Benchmark for Na2Ti2As2O (I4/mmm)

Lattice constant c: calculated: BEEF-vdW 15.35 Å; PBE0 15.26 Å; PBEsol 15.24 Å; LDA 14.95 Å; PBE+D3 14.96 Å; vdW-DF-cx 15.28 Å; optB86b-vdW 15.2 Å; r2SCAN0 15.07 Å; optB88-vdW 15.23 Å; PBE 15.4 Å; RPBE 15.62 Å; HSE06 15.27 Å; BLYP 15.56 Å; r²SCAN 15.18 Å | lab: 15.316 Å (anti-K2NiF4 type, 280 K, powder neutron diffraction); 15.288 Å; 15.331 Å (anti-K2NiF4 type, 310 K, powder neutron diffraction)
Lattice constant a: calculated: HSE06 4.057 Å; RPBE 4.115 Å; PBE0 4.058 Å; r²SCAN 4.063 Å; vdW-DF2 4.153 Å; PBE 4.073 Å; r2SCAN0 4.105 Å; vdW-DF-cx 4.034 Å; r2SCAN+rVV10 4.055 Å; BEEF-vdW 4.094 Å; SCAN 4.053 Å; PBEsol 4.021 Å; LDA 3.979 Å; r2SCAN+D3 4.045 Å | lab: 4.079 Å (anti-K2NiF4 type, 280 K, powder neutron diffraction); 4.07 Å